Computed values

According to the study of doping limits (r2SCAN, against HSE06's band edges), tetragonal Na3PS4 (P-421c) has an n-type doping limit below the conduction band minimum of 1.10 eV.

According to r2SCAN+rVV10, wurtzite ZnSe (P63mc) has a cell volume per atom of 23 Å^3/atom. Experiment gives it a volume of 22.39 Å³/atom (diffraction).